Calculations on orthorhombic ZnCdSeTe (Pmm2, #25) ((100) biaxial strain, ε = -2.4%) with Stillinger-Weber (force field) yield a mean atomic volume of 27.3 Å3/atom. Calculations on Pb2HfTiO6 (P4mm) (at 5 GPa) with PBE yield a mean atomic volume of 13.2 Å3/atom. Calculations on rhombohedral IrMo (R3̄m, #166) with PBE yield a mean atomic volume of 15.1 Å3/atom. When IrMo (Pmma) is measured, the volume is 14.64 Å³/atom (diffraction). With PBE+U, we obtain for rhombohedral Mn₃LaB₄O₁₂ (R32, #155) a mean atomic volume of 10.8 Å3/atom. Calculations on Ga2AlN3 (P3m1) (+2.4% uniaxial strain along [0001]) with SevenNet-0 (machine-learned potential) yield a mean atomic volume of 11.5 Å3/atom. Calculations on HfSn3O8 (C2/m) (+0.8% biaxial strain in the (001) plane) with PBEsol yield a mean atomic volume of 12.3 Å3/atom. Calculations on orthorhombic GaAlMgO₄ (Imma, #74) with PBEsol yield a mean atomic volume of 10.0 Å3/atom. Calculations on monoclinic AlCuAs₂P₂ (C2, #5) ((001) biaxial strain, ε = -0.5%) with PET-MAD-S 1.6 (machine-learned potential) yield a mean atomic volume of 19.1 Å3/atom.